Simulation summary

Y2CuNi3Ge4 (space group P-4m2); DFT (r2SCAN); cell length a: 4.058 Å; unit cell dimension c: 9.686 Å
tetragonal Ni<sub>2</sub>Rh<sub>5</sub> (space group I4/mmm); DFT (r2SCAN); cell length a: 2.661 Å; unit cell dimension c: 25.56 Å
triclinic CuCaF<sub>5</sub> (space group P-1); DFT (PBEsol) (remark: not the ground state); cell length a: 5.437 Å; unit-cell parameter b: 5.461 Å; unit cell dimension c: 7.655 Å
monoclinic ZnCoHf (space group P2<sub>1</sub>/m); DFT (r2SCAN); cell length a: 3.982 Å; unit-cell parameter b: 5.028 Å; unit cell dimension c: 4.847 Å; calculated density: 11.36 g/cc; nearest-neighbor distance averaged over all atoms: 2.547 Å; average distance from Hf to its 15 nearest neighbors: 2.948 Å
ordered In<sub>0.5</sub>Al<sub>0.5</sub>Cl<sub>3</sub>, S<sub>Cl</sub> center in a sheet, 1/24 substitution; hybrid DFT (HSE06); cell length a: 6.267 Å; geometric thickness (center to center of the outermost atoms): 2.851 Å; ⟨d<sub>NN</sub>⟩ (dopant site, 2-fold coordination): 2.461 Å; change in the in-plane area per atom: 0.006 %
PtAu2Zn (space group P4mm), Al substituting for Zn, 1 in 8; DFT (r2SCAN); cell length a: 2.884 Å; unit cell dimension c: 7.659 Å; ⟨d<sub>NN</sub>⟩ (dopant site, 12-fold coordination): 2.746 Å; atomic volume change ΔΩ/Ω<sub>0</sub>: 0.152 %
triclinic Zn<sub>3</sub>RhCa<sub>3</sub> (space group P-1), La<sub>Ca</sub> center (8-fold site), 1/12 substitution; DFT (PBEsol); cell length a: 4.078 Å; unit-cell parameter b: 5.760 Å; unit cell dimension c: 14.71 Å; ⟨d<sub>NN</sub>⟩ (dopant site, 8-fold coordination): 3.100 Å; atomic volume change ΔΩ/Ω<sub>0</sub>: 0.404 %
rhombohedral RuLaCa<sub>2</sub>O<sub>6</sub> (space group R-3), Ir<sub>Ru</sub> center, 1/4 substitution; DFT (r2SCAN); cell length a: 5.924 Å; unit cell dimension c: 13.92 Å; ⟨d<sub>NN</sub>⟩ (dopant site, 6-fold coordination): 1.983 Å; atomic volume change ΔΩ/Ω<sub>0</sub>: 0.250 %
monoclinic ZnSr<sub>2</sub>O<sub>2</sub>I<sub>2</sub> (space group C2/m), S<sub>I</sub> center, 1/12 substitution; hybrid DFT (HSE06); cell length a: 11.64 Å; unit-cell parameter b: 4.173 Å; unit cell dimension c: 8.572 Å; atomic volume change ΔΩ/Ω<sub>0</sub>: -0.338 %
Heusler FeCo<sub>2</sub>Si, Sn<sub>Si</sub> center, 1/8 substitution; DFT (r2SCAN); cell length a: 5.649 Å; ⟨d<sub>NN</sub>⟩ (dopant site, 8-fold coordination): 2.534 Å; atomic volume change ΔΩ/Ω<sub>0</sub>: 2.665 %
tetragonal VTa<sub>4</sub>C<sub>5</sub> (space group I4/mmm), P<sub>C</sub> center (next to 6 Ta), 1/25 substitution; DFT (r2SCAN); cell length a: 3.150 Å; unit cell dimension c: 22.22 Å; atomic volume change ΔΩ/Ω<sub>0</sub>: 2.372 %
chalcopyrite magnesium silicon arsenide, Y<sub>Mg</sub> center, 1/16 substitution; DFT (r2SCAN); cell length a: 5.955 Å; unit cell dimension c: 10.63 Å; ⟨d<sub>NN</sub>⟩ (dopant site, 4-fold coordination): 2.771 Å; atomic volume change ΔΩ/Ω<sub>0</sub>: 0.694 %
rhombohedral Zn<sub>4</sub>Cd<sub>3</sub>S<sub>3</sub>Te<sub>4</sub> (space group R3m); DFT (r2SCAN); cell length a: 4.235 Å; unit cell dimension c: 73.48 Å
monoclinic ordered AlAs<sub>0.6</sub>Sb<sub>0.4</sub> (space group Cm), Bi<sub>Sb</sub> center (site 1 of 2), 1/6 substitution; DFT (r2SCAN); cell length a: 13.78 Å; unit-cell parameter b: 4.163 Å; unit cell dimension c: 10.21 Å; ⟨d<sub>NN</sub>⟩ (dopant site, 4-fold coordination): 2.691 Å; atomic volume change ΔΩ/Ω<sub>0</sub>: 0.511 %
tetragonal In<sub>5</sub>PtZr (space group P4/mmm), Cu<sub>Pt</sub> center, 1/4 substitution; DFT (r2SCAN); cell length a: 4.616 Å; unit cell dimension c: 7.261 Å; ⟨d<sub>NN</sub>⟩ (dopant site, 8-fold coordination): 2.728 Å; atomic volume change ΔΩ/Ω<sub>0</sub>: -0.417 %
LaAuSb (space group P63/mmc), Sn substituting for Sb, 1 in 12; DFT (r2SCAN); cell length a: 4.675 Å; unit cell dimension c: 17.19 Å; ⟨d<sub>NN</sub>⟩ (dopant site, 3-fold coordination): 2.756 Å; atomic volume change ΔΩ/Ω<sub>0</sub>: -0.105 %
Pt3Ni5 (space group Cmmm); DFT (r2SCAN); cell length a: 7.202 Å; unit-cell parameter b: 7.474 Å; unit cell dimension c: 3.728 Å
gamma-trititanium pentaoxide (space group C2/c), Rh<sub>Ti</sub> center (site 1 of 2), 1/12 substitution; DFT (r2SCAN); cell length a: 10.13 Å; unit-cell parameter b: 5.075 Å; unit cell dimension c: 7.187 Å; ⟨d<sub>NN</sub>⟩ (dopant site, 6-fold coordination): 2.220 Å; atomic volume change ΔΩ/Ω<sub>0</sub>: 0.869 %
Co3Al3Si (space group R-3m); DFT (r2SCAN); cell length a: 7.823 Å; unit cell dimension c: 4.913 Å
tetragonal Ni<sub>2</sub>MgP<sub>2</sub> (space group I4/mmm), Mn<sub>Ni</sub> center, 1/10 substitution; DFT (r2SCAN); cell length a: 3.821 Å; unit cell dimension c: 8.983 Å; ⟨d<sub>NN</sub>⟩ (dopant site, 4-fold coordination): 2.190 Å; atomic volume change ΔΩ/Ω<sub>0</sub>: 0.061 %
tetragonal AgIrBa<sub>2</sub>N (space group P4/mmm), P<sub>N</sub> center, 1/6 substitution; DFT (r2SCAN); cell length a: 5.869 Å; unit cell dimension c: 3.864 Å; ⟨d<sub>NN</sub>⟩ (dopant site, 2-fold coordination): 2.187 Å; atomic volume change ΔΩ/Ω<sub>0</sub>: 4.711 %
orthorhombic In<sub>3</sub>Zr<sub>2</sub>Sc (space group Cmmm), Ti<sub>Sc</sub> center, 1/6 substitution; DFT (r2SCAN); cell length a: 4.424 Å; unit-cell parameter b: 13.33 Å; unit cell dimension c: 4.442 Å; ⟨d<sub>NN</sub>⟩ (dopant site, 12-fold coordination): 3.106 Å; atomic volume change ΔΩ/Ω<sub>0</sub>: -0.633 %
monoclinic BaSbGaS<sub>4</sub> (space group P2<sub>1</sub>/m), Cd<sub>Ga</sub> center, 1/4 substitution; DFT (PBEsol); cell length a: 6.822 Å; unit-cell parameter b: 6.588 Å; unit cell dimension c: 8.432 Å; ⟨d<sub>NN</sub>⟩ (dopant site, 4-fold coordination): 2.489 Å; atomic volume change ΔΩ/Ω<sub>0</sub>: 0.610 %
A15 trimolybdenum silicide (space group Pm-3n); DFT (r2SCAN); cell length a: 4.885 Å; vs measured: a = 4.89 Å
MoFePtNi, (100) film, about 7 Å thick; DFT (PBEsol); cell length a: 3.618 Å; unit-cell parameter b: 7.819 Å; nearest-neighbor distance averaged over all atoms: 2.471 Å; geometric thickness (center to center of the outermost atoms): 5.413 Å
CsKZnSn (space group Amm2), Rb substituting for K, 1 in 8; DFT (r2SCAN); cell length a: 6.786 Å; unit-cell parameter b: 11.58 Å; unit cell dimension c: 8.272 Å; ⟨d<sub>NN</sub>⟩ (dopant site, 15-fold coordination): 4.174 Å; atomic volume change ΔΩ/Ω<sub>0</sub>: 0.453 %
triclinic Al<sub>3</sub>NPAs (space group P1); DFT (r2SCAN); cell length a: 3.635 Å; unit-cell parameter b: 5.982 Å; unit cell dimension c: 9.714 Å
MnIr4Ga3 (space group I4/mmm), Co substituting for Mn, 1 in 4; DFT (r2SCAN); cell length a: 4.270 Å; unit cell dimension c: 12.09 Å; ⟨d<sub>NN</sub>⟩ (dopant site, 8-fold coordination): 2.611 Å; atomic volume change ΔΩ/Ω<sub>0</sub>: -0.507 %
CsRbNa2S2 (space group P4mm); DFT (r2SCAN); cell length a: 4.751 Å; unit cell dimension c: 7.747 Å
Ga8Te3Se5 (space group Pm), Cl substituting for Te (site 1 of 3), 1 in 6; r2SCAN+D3(BJ); cell length a: 6.686 Å; unit-cell parameter b: 3.861 Å; unit cell dimension c: 16.39 Å; ⟨d<sub>NN</sub>⟩ (dopant site, 3-fold coordination): 2.575 Å; atomic volume change ΔΩ/Ω<sub>0</sub>: -1.236 %
Pt7Cu2 (space group P-31m), Mn substituting for Cu, 1 in 6; DFT (r2SCAN); cell length a: 4.744 Å; unit cell dimension c: 6.768 Å; ⟨d<sub>NN</sub>⟩ (dopant site, 12-fold coordination): 2.728 Å; atomic volume change ΔΩ/Ω<sub>0</sub>: 0.572 %
hexagonal Ir<sub>3</sub>Ca<sub>5</sub>O<sub>12</sub> (space group P-62m); DFT (PBEsol); cell length a: 9.312 Å; unit cell dimension c: 3.191 Å; calculated density: 6.716 g/cc; nearest-neighbor distance averaged over all atoms: 2.077 Å; average distance between each O atom and its closest neighbour: 1.983 Å; vs measured: a = 9.421, c = 3.194 Å (hexagonal spin-chain, single crystal, single-crystal X-ray diffraction)